1. cubic lead telluride [Fm-3m], on the lattice of BaTe: PET-OMAD-S (machine-learned potential) VRH shear modulus G 12.56 GPa, Young's modulus (Voigt–Reuss–Hill average) 29.02 GPa, single-crystal elastic constant C11 38.78 GPa, single-crystal elastic constant C12 1.67 GPa, single-crystal elastic constant C44 9.63 GPa, isotropic Poisson ratio (VRH) 0.155; vs measured: unstrained PbTe (rock salt, Fm-3m): shear modulus 21.1 GPa (ultrasonic sound velocity), Young's modulus 54.1 GPa (ultrasonic sound velocity), Poisson's ratio 0.28 (ultrasonic sound velocity)
2. tetragonal In1 N2 Sc1 [P4/mmm]: HSE calculated lowest direct band-gap energy E_dir 1.869 eV
3. ScCu2 [I4/mmm]: PET-OMAD-S (machine-learned potential) single-crystal elastic constant C44 60.06 GPa, isotropic Poisson ratio (VRH) 0.311
4. hexagonal Al3 Ir1 [P6_3/mmc], -1.5% biaxial strain in the (0001) plane: GGA-PBEsol D(E) averaged from about 0.2 eV below to about 0.2 eV above EF 0.236 states/eV per atom, strain energy Es 9.637 meV atom⁻¹, average in-plane stress (σxx + σyy)/2 (tensile > 0) -7.013 GPa
5. α-germanium telluride, +3% biaxial strain in the (11-20) plane, other dimensions held: RPBE strain energy Es 8.792 meV atom⁻¹, average in-plane stress (σxx + σyy)/2 (tensile > 0) 1.486 GPa
6. cubic Cu2 Mg1 [Fd-3m]: GGA-PBEsol mean atomic volume 13.9 Å³ per atom; vs measured: volume 14.42 Å³/atom (diffraction)
7. tetragonal Al2 Ga1 N4 Sc1 [P-42m], +1.2% biaxial strain in the (001) plane: MACE-MPA-0 (machine-learned potential) strain energy Es 2.317 meV atom⁻¹, average in-plane stress (σxx + σyy)/2 (tensile > 0) 2.600 GPa
8. cubic Ca1 Pb3 [Pm-3m]: GGA-PBE (remark: doubtful) D(E) averaged from about 0.2 eV below to about 0.2 eV above EF 0.383 states/eV per atom, average Fermi velocity 4.858 10⁵ m/s
9. rhombohedral Cu1 Ni1 [R-3m], on the lattice of PtCu: LDA (remark: doubtful) magnetization M 0.14 μ_B/atom
10. rhombohedral Al1 N2 Sc1 [R3m], +0.8% uniaxial strain along [1-100]: GGA-PBEsol bulk modulus B0 164 GPa
11. A15 V3Co: GGA-PBEsol (remark: without LO-TO splitting) maximum zone-center phonon frequency (no LO-TO splitting) 382 cm^-1
12. tetragonal Al2 Nb1 Ta1 [I4/mmm]: GGA-PBE D(E) averaged from about 0.2 eV below to about 0.2 eV above EF 0.435 states/eV per atom, average Fermi velocity 5.769 10⁵ m/s